Simulation summary

MnCo4Al2In (Pmmm) / HSE06 (remark: doubtful; without LO-TO splitting) / top zone-centre optical mode: 313 cm-1
AgAl3As2Se2 (P-4m2) / r²SCAN / static relative permittivity: 9
Li2CuGaF6 (C2/m) / PBEsol / static relative permittivity: 15
Co2MnAl (P4/mmm) / SevenNet-0 (machine-learned potential) / lowest zone-center optical phonon frequency (negative if imaginary): 102.3 cm-1
Ca2AuSb (P4/mmm) / vdW-DF3-opt1 / volume per atom: 25 Å³ per atom
ordered MgSn0.5Ge0.5N2 (Pmn21), uniaxially strained by -0.5% along [100] / PET-OMat-S+D3(BJ) (machine-learned potential) / volume per atom: 13 Å³ per atom
IrPtSi (F-43m) / HSE06 / volume per atom: 15 Å³ per atom
Fe4Al3 (I4/mmm), uniaxially strained by +4.5% along [001] / LDA / near-Fermi-level density of states (DOS, window half-width ≈ 0.2 eV): 0.743 states/eV per atom / spin polarization around the Fermi energy: -13.36 % / maximum atom-resolved spin moment: 1.995 μ_B
Hf4C3O (Cmmm) / r2SCAN+rVV10 / E_form: -1.6 eV/atom
ordered Hf0.5Ti0.5RuO4 (Cmm2) / PET-OMAD-S (machine-learned potential) (remark: without LO-TO splitting) / top zone-centre optical mode: 724 cm-1
InGaS3 (Cmc21), +0.75% (010) biaxial strain / r2SCAN+D3(BJ) / lattice parameter along the a axis: 3.791 Å / lattice constant b: 19.11 Å / c-axis length: 6.201 Å / crystal density: 4.150 g/cc / mean distance to the closest neighbouring atom: 2.333 Å / minimum distance from Ga to its nearest neighbors: 2.237 Å; vs experiment: InGaS3 (Cmc21): a = 3.811, b = 19.06, c = 6.194 Å (on the paper's own axes)
RuPb4P4 (P1) / HSE06 (remark: doubtful) / calculated direct band gap: 0.575 eV
stannite Cu2ZnGeTe4, uniaxially strained by -3% along [110] / MACE-MPA-0 (machine-learned potential) / lowest zone-center optical phonon frequency (negative if imaginary): 48.87 cm-1
AlGa5Te6 (Cm) / r2SCAN+rVV10 (remark: doubtful: it includes the strain energy of another functional's geometry) / E_form: -0.4 eV/atom
Mo2SnC (P-6m2) / HSE06 / lowest zone-center optical phonon frequency (negative if imaginary): 103.3 cm-1
ordered Si0.5Ge0.5O2 (P1) / r²SCAN / volume per atom: 13 Å³ per atom
MgIr2In (P4/mmm) / PET-OMat-S (machine-learned potential) / elastic tensor component C44: 102.4 GPa / Poisson's ratio (Hill): 0.288 / polycrystalline longitudinal sound velocity: 4.539 km/s / aggregate shear-wave velocity VS: 2.475 km/s / θD from the mean sound velocity: 324.9 K
LaZnGa3 (I4mm) / r²SCAN / near-Fermi-level density of states (DOS, window half-width ≈ 0.2 eV): 0.233 states/eV per atom / Drude plasma energy ħω_p averaged over directions: 4.168 eV / intraband plasma energy for polarisation parallel to the basal plane: 4.687 eV / direction-averaged resistivity scaling figure of merit (ρ0λ): 23.58 10⁻¹⁶ Ω m² / basal-plane resistivity scaling figure of merit (ρ0λ): 19.75 10⁻¹⁶ Ω m² / product of resistivity and electron mean free path along the c direction: 38.51 10⁻¹⁶ Ω m²
Cu2SiS2Te (Imm2) / r²SCAN / lattice parameter along the a axis: 3.885 Å / lattice constant b: 11.23 Å / c-axis length: 5.530 Å / crystal density: 4.772 g/cc / mean distance to the closest neighbouring atom: 2.257 Å / minimum distance from S to its nearest neighbors: 2.128 Å
ordered LiMg0.5Zn0.5Sb (P-4m2) / LDA / lowest zone-center optical phonon frequency (negative if imaginary): 63.81 cm-1
CdZn3GeO6 (R3m) / HSE06 / volume per atom: 12 Å³ per atom
Na2ScInBr6 (R3) / HSE06 / calculated band gap: 3.4 eV
NbWS4 (Amm2) / r2SCAN+D3(BJ) / near-Fermi-level density of states (DOS, window half-width ≈ 0.2 eV): 0.434 states/eV per atom
Ga3Al2BAs6 (P3m1), ε_biax = +1.6% in the (0001) plane, all other strains zero / GFN1-xTB (tight binding) / total energy per atom referenced to zero strain: 5.419 meV/atom / mean in-plane normal stress in the tension-positive convention: 2.428 GPa
FeB2O4 (C2/c) / PBEsol+SOC (remark: not the ground state) / magnetic moment per atom: 0.6 μ_B/atom
ordered HgS0.25Te0.75 (Cm) / Stillinger-Weber (force field) (remark: without LO-TO splitting) / top zone-centre optical mode: 322 cm-1
PbHg2S3 (Cc) / PBEsol / bulk elastic modulus: 30 GPa
ordered YSc0.5In0.5N2 (Cmmm), uniaxially strained by -2% along [010] / PBEsol / lowest zone-center optical phonon frequency (negative if imaginary): 74.87 cm-1
Cd2Mn3SSe4 (R3m) / r2SCAN+rVV10 (remark: not the ground state) / magnetic moment per atom: 1.5 μ_B/atom
TaPt (P4/nmm), +1.5% (100) biaxial strain / WC / near-Fermi-level density of states (DOS, window half-width ≈ 0.2 eV): 0.466 states/eV per atom / average Fermi velocity: 5.645 10⁵ m/s
CsBa2O6At (R-3) / PBEsol / lowest zone-center optical phonon frequency (negative if imaginary): 66.89 cm-1 / mean electronic dielectric constant ε∞: 3.956 / direction-averaged n(0): 1.989 / extraordinary minus ordinary refractive index: -0.005
ZrFe3Co2 (Imm2) / HSE06 / E_form: -0.2 eV/atom